| compound | space group | method | remark | result | expt. |
|---|---|---|---|---|---|
| demicheleite-(Cl) (BiSCl) | Pnma | vdW-DF-cx | - | lattice parameter a 7.756 Å; length of lattice vector b 3.970 Å; lattice parameter c 9.829 Å | a = 7.75, b = 3.994, c = 9.976 Å (powder X-ray diffraction, on the paper's own axes) |
| nantokite (CuCl) | - | rVV10 | - | formation energy from the elements -0.53 eV per atom | formation enthalpy = -137.2 kJ/mol |
| FeB-type TiSi | - | revTPSS | - | mean atomic volume 14.6 Å³ per atom | - |
| Mo2C | Pbcn | GGA-PBE | - | mean atomic volume 12.5 Å³ per atom | - |
| kagome Fe3Sn2 | R-3m | rev-vdW-DF2 | - | P-wave velocity 4.75 km s⁻¹; transverse elastic wave velocity 2.66 km s⁻¹; Debye temp. 350 K | - |
| hexagonal close-packed Os | - | HSEsol | - | mean atomic volume 13.6 Å³ per atom | volume = 13.98 Å³/atom (diffraction) |
| zinc-blende InP | F-43m | HSE | of the electrons alone, at long wavelengths | refractive index (RI) 3.02; linear birefringence 0.000 | refractive index = 3.41 (at 700 nm) |
| Ti5Ge3 | P63/mcm | r2SCAN+D4 | - | mean atomic volume 15.9 Å³ per atom | volume = 16.06 Å³/atom (diffraction) |
| Ba2YCu3O7 | Pmmm | r2SCAN+rVV10 | - | lattice parameter a 3.809 Å; length of lattice vector b 3.859 Å; lattice parameter c 11.550 Å | a = 3.813, b = 3.88, c = 11.633 Å (diffraction, on the paper's own axes) |
| diopside (CaMgSi2O6) | C2/c | r2SCAN0 | - | K_0 121 GPa | bulk modulus = 108 GPa (diopside) |
| chalcopyrite CdSiP₂ | - | r2SCAN+D4 | the highest polar mode's | zone-centre transverse optical phonon frequency 485 cm⁻¹ | - |
| LuFe₂O₄ | R-3m | vdW-DF-cx | in its own antiferromagnetic order | magnetic moment 0.00 Bohr magnetons per atom | saturation moment per atom = 0.4143 μB (charge-ordered layered rhombohedral-derived, magnetisation) |